DFT results

Calculations on Be1 Hg2 Mg1 Te4 [I-4, tetragonal] with DFT-PBEsol yield an elastic tensor component C13 of 36.65 GPa, an elastic tensor component C33 of 60.59 GPa, an elastic tensor component C44 of 22.65 GPa, a Hill-averaged Poisson ratio of 0.327, a vL (polycrystal) of 3.227 km/s and an aggregate shear-wave velocity VS of 1.637 km/s.
With WC, we obtain for Cs1 Hg1 Na1 S2 [I-4m2, tetragonal] an elastic tensor component C13 of 12.99 GPa, an elastic tensor component C33 of 32.62 GPa, an elastic tensor component C44 of 8.60 GPa, a Hill-averaged Poisson ratio of 0.271, a vL (polycrystal) of 2.808 km/s and an aggregate shear-wave velocity VS of 1.574 km/s.
Calculations on ordered Cs0.5Rb1.5S [P-4m2, tetragonal] with DFT-PBEsol yield an elastic tensor component C13 of 10.47 GPa, an elastic tensor component C33 of 30.13 GPa, an elastic tensor component C44 of 5.78 GPa, a Hill-averaged Poisson ratio of 0.314, a vL (polycrystal) of 2.888 km/s and an aggregate shear-wave velocity VS of 1.504 km/s.
Calculations on hcp lead [P63/mmc, hexagonal] with DFT-PBEsol yield an elastic tensor component C13 of 31.09 GPa, an elastic tensor component C33 of 84.48 GPa, an elastic tensor component C44 of 10.32 GPa, a Hill-averaged Poisson ratio of 0.373, a vL (polycrystal) of 2.392 km/s and an aggregate shear-wave velocity VS of 1.076 km/s. Experimentally, Pb (Fm-3m) has a longitudinal speed of sound of 2.16 km/s (polycrystal, 295 K) and a transverse speed of sound of 700 m/s (293 K). Experimentally, Pb (fcc, Fm-3m) has a Poisson's ratio of 0.44.
With DFT-PBEsol, we obtain for Cd3Mg3S4Se2 [P3m1] an elastic tensor component C13 of 40.72 GPa, an elastic tensor component C33 of 84.43 GPa, an elastic tensor component C44 of 14.26 GPa, a Hill-averaged Poisson ratio of 0.367, a vL (polycrystal) of 4.461 km/s and an aggregate shear-wave velocity VS of 2.047 km/s.
Calculations on Ni1 Pt2 W1 [I4/mmm, tetragonal] with DFT-PBEsol yield an elastic tensor component C13 of 246.6 GPa, an elastic tensor component C33 of 440.5 GPa, an elastic tensor component C44 of 169.1 GPa, a Hill-averaged Poisson ratio of 0.315, a vL (polycrystal) of 5.037 km/s and an aggregate shear-wave velocity VS of 2.616 km/s.
With DFT-PBEsol, we obtain for Na2 O6 Te1 Ti1 [R-3, rhombohedral] an elastic tensor component C13 of 84.47 GPa, an elastic tensor component C33 of 265.0 GPa, an elastic tensor component C44 of 57.40 GPa, a Hill-averaged Poisson ratio of 0.277, a vL (polycrystal) of 7.327 km/s and an aggregate shear-wave velocity VS of 4.070 km/s.
Calculations on Ni1 P1 Ti1 [P-6m2, hexagonal] with DFT-PBEsol yield an elastic tensor component C13 of 108.6 GPa, an elastic tensor component C33 of 210.6 GPa, an elastic tensor component C44 of 95.50 GPa, a direction-averaged Drude plasma frequency of 4.074 eV, a Drude ħω_p (ab-plane component) of 3.740 eV and a c-axis Drude plasma frequency of 4.669 eV.
With DFT-PBEsol, we obtain for Co2 Ir1 Ti3 [P4/mmm, tetragonal] an elastic tensor component C13 of 183.1 GPa, an elastic tensor component C33 of 259.4 GPa, an elastic tensor component C44 of 71.40 GPa, a maximum spin magnetic moment on a single atom of 0.713 Bohr magnetons, a Hill-averaged Poisson ratio of 0.363 and a vL (polycrystal) of 5.452 km/s.
Calculations on Ag1 Pt2 Sc1 [I4/mmm, tetragonal] with DFT-PBEsol yield an elastic tensor component C13 of 154.2 GPa, an elastic tensor component C33 of 254.2 GPa, an elastic tensor component C44 of 98.22 GPa, a direction-averaged Drude plasma frequency of 4.912 eV, a Drude ħω_p (ab-plane component) of 4.702 eV and a c-axis Drude plasma frequency of 5.306 eV.
Calculations on Nb1 Ni2 [P6/mmm, hexagonal] with DFT-PBEsol yield an elastic tensor component C13 of 136.1 GPa, an elastic tensor component C33 of 349.2 GPa, an elastic tensor component C44 of 26.09 GPa, a Hill-averaged Poisson ratio of 0.403, a vL (polycrystal) of 5.522 km/s and an aggregate shear-wave velocity VS of 2.229 km/s.
Calculations on Li1 N1 O1 Zr1 [P-6m2, hexagonal] with DFT-PBEsol yield an elastic tensor component C13 of 63.97 GPa, an elastic tensor component C33 of 470.1 GPa, an elastic tensor component C44 of 95.04 GPa and a Hill-averaged Poisson ratio of 0.330.
With DFT-PBEsol, we obtain for Cd2 Mg1 S4 Zn1 [P3m1, trigonal] an elastic tensor component C13 of 45.00 GPa, an elastic tensor component C33 of 107.0 GPa, an elastic tensor component C44 of 16.74 GPa, a Hill-averaged Poisson ratio of 0.358, a vL (polycrystal) of 4.696 km/s and an aggregate shear-wave velocity VS of 2.207 km/s.
With DFT-PBEsol, we obtain for Sc2CuO4 [P4/ncc] (remark: not the ground state) an elastic tensor component C13 of 99.02 GPa, an elastic tensor component C33 of 309.4 GPa, an elastic tensor component C44 of 67.94 GPa, a maximum spin magnetic moment on a single atom of 0.519 Bohr magnetons, a Hill-averaged Poisson ratio of 0.304 and a vL (polycrystal) of 7.451 km/s.
Calculations on LuScV2O8 [I-4m2] with DFT-PBEsol yield an elastic tensor component C13 of 99.59 GPa, an elastic tensor component C33 of 315.9 GPa, an elastic tensor component C44 of 40.20 GPa, a Hill-averaged Poisson ratio of 0.344, a vL (polycrystal) of 6.593 km/s and an aggregate shear-wave velocity VS of 3.218 km/s.
With DFT-PBEsol, we obtain for O6 Pb1 Pt1 W1 [P312, trigonal] an elastic tensor component C13 of 72.64 GPa, an elastic tensor component C33 of 95.58 GPa, an elastic tensor component C44 of 40.86 GPa, a Hill-averaged Poisson ratio of 0.328, a vL (polycrystal) of 4.157 km/s and an aggregate shear-wave velocity VS of 2.101 km/s.
With DFT-HSE06, we obtain for Fr2NaBiH2F4 [I4/mmm] an elastic tensor component C13 of 16.95 GPa, an elastic tensor component C33 of 32.89 GPa, an elastic tensor component C44 of 15.23 GPa, a Hill-averaged Poisson ratio of 0.265, a vL (polycrystal) of 2.699 km/s and an aggregate shear-wave velocity VS of 1.526 km/s.
Calculations on Cu1 Hf2 In1 [P4/mmm, tetragonal] with DFT-PBEsol yield an elastic tensor component C13 of 109.8 GPa, an elastic tensor component C33 of 151.9 GPa, an elastic tensor component C44 of 61.81 GPa, a direction-averaged Drude plasma frequency of 3.776 eV, a Drude ħω_p (ab-plane component) of 3.974 eV and a c-axis Drude plasma frequency of 3.345 eV.
With DFT-PBEsol, we obtain for Ba1 Bi1 I1 O2 [I4mm, tetragonal] an elastic tensor component C13 of 22.13 GPa, an elastic tensor component C33 of 45.81 GPa, an elastic tensor component C44 of 15.37 GPa, a Hill-averaged Poisson ratio of 0.267, a vL (polycrystal) of 3.168 km/s and an aggregate shear-wave velocity VS of 1.786 km/s.
With DFT-HSE06, we obtain for Au1 I2 Na3 [I4/mmm, tetragonal] an elastic tensor component C13 of 7.05 GPa, an elastic tensor component C33 of 32.31 GPa, an elastic tensor component C44 of 6.25 GPa, a Hill-averaged Poisson ratio of 0.271, a vL (polycrystal) of 2.475 km/s and an aggregate shear-wave velocity VS of 1.387 km/s.
With DFT-PBEsol, we obtain for Ca1 Cu2 Ge1 Se4 [I-42m, tetragonal] an elastic tensor component C13 of 51.02 GPa, an elastic tensor component C33 of 50.11 GPa, an elastic tensor component C44 of 9.17 GPa, a Hill-averaged Poisson ratio of 0.418, a vL (polycrystal) of 3.724 km/s and an aggregate shear-wave velocity VS of 1.397 km/s.
With DFT-HSE06, we obtain for ordered ZrS1.75Te0.25 [R3m, rhombohedral] an elastic tensor component C13 of 21.94 GPa, an elastic tensor component C33 of 93.15 GPa, an elastic tensor component C44 of 27.99 GPa, a Hill-averaged Poisson ratio of 0.230, a vL (polycrystal) of 4.443 km/s and an aggregate shear-wave velocity VS of 2.632 km/s.
Calculations on hcp Rh [P63/mmc] with DFT-r2SCAN yield an elastic tensor component C13 of 195.5 GPa, an elastic tensor component C33 of 475.3 GPa, an elastic tensor component C44 of 75.96 GPa, a Hill-averaged Poisson ratio of 0.328, a vL (polycrystal) of 5.869 km/s and an aggregate shear-wave velocity VS of 2.968 km/s. Measurements on Rh (Fm-3m) find a longitudinal speed of sound of 6190 m/s and a transverse speed of sound of 3.64 km/s. Measurements on Rh (fcc, Fm-3m) find a Poisson's ratio of 0.26 (293 K).
With DFT-HSE06, we obtain for HfAuAl [P-6m2] an elastic tensor component C13 of 94.32 GPa, an elastic tensor component C33 of 186.8 GPa, an elastic tensor component C44 of 80.75 GPa, a Hill-averaged Poisson ratio of 0.273, a vL (polycrystal) of 4.448 km/s and an aggregate shear-wave velocity VS of 2.485 km/s.
Calculations on ordered Ba0.8Ca0.2Te [R-3m, rhombohedral] with DFT-PBEsol yield an elastic tensor component C13 of 25.67 GPa, an elastic tensor component C33 of 50.37 GPa, an elastic tensor component C44 of 27.46 GPa, a Hill-averaged Poisson ratio of 0.266, a vL (polycrystal) of 3.362 km/s and an aggregate shear-wave velocity VS of 1.897 km/s.
Calculations on Bi2 S2 Te1 [C2/m, monoclinic] with rev-vdW-DF2 yield an elastic tensor component C13 of 25.04 GPa, an elastic tensor component C33 of 44.46 GPa, an elastic tensor component C44 of 28.86 GPa and a Hill-averaged Poisson ratio of 0.256.
With DFT-PBEsol, we obtain for Mn4Al3Ge [P4/mmm] an elastic tensor component C13 of 151.7 GPa, an elastic tensor component C33 of 186.3 GPa, an elastic tensor component C44 of 121.0 GPa, a maximum spin magnetic moment on a single atom of 1.876 Bohr magnetons, a Hill-averaged Poisson ratio of 0.323 and a vL (polycrystal) of 6.462 km/s.
With HISS, we obtain for Hg1 Na2 Si1 Te4 [I-42m, tetragonal] an elastic tensor component C13 of 19.18 GPa, an elastic tensor component C33 of 44.03 GPa, an elastic tensor component C44 of 1.00 GPa and a Hill-averaged Poisson ratio of 0.414.
With DFT-PBEsol, we obtain for Bi1 Ca3 H3 P2 Zn3 [R3, rhombohedral] an elastic tensor component C13 of 26.79 GPa, an elastic tensor component C33 of 68.44 GPa, an elastic tensor component C44 of 37.31 GPa, a Hill-averaged Poisson ratio of 0.232, a vL (polycrystal) of 4.657 km/s and an aggregate shear-wave velocity VS of 2.752 km/s.
With DFT-PBEsol, we obtain for Mg1 Sc2 Sn1 [P4/mmm, tetragonal] an elastic tensor component C13 of 55.88 GPa, an elastic tensor component C33 of 97.42 GPa, an elastic tensor component C44 of 61.78 GPa, a Hill-averaged Poisson ratio of 0.248, a vL (polycrystal) of 5.234 km/s and an aggregate shear-wave velocity VS of 3.029 km/s.
Calculations on Ni5 Ru1 Sn2 [I4/mmm, tetragonal] with DFT-PBEsol yield an elastic tensor component C13 of 156.8 GPa, an elastic tensor component C33 of 253.5 GPa, an elastic tensor component C44 of 102.4 GPa, a maximum spin magnetic moment on a single atom of 0.366 Bohr magnetons, a Hill-averaged Poisson ratio of 0.326 and a vL (polycrystal) of 5.426 km/s.
Calculations on In2 Sb1 Sn1 [R3m, rhombohedral] with DFT-PBEsol yield an elastic tensor component C13 of 44.19 GPa, an elastic tensor component C33 of 65.17 GPa, an elastic tensor component C44 of 19.00 GPa, a direction-averaged Drude plasma frequency of 6.293 eV, a Drude ħω_p (ab-plane component) of 5.122 eV and a c-axis Drude plasma frequency of 8.145 eV.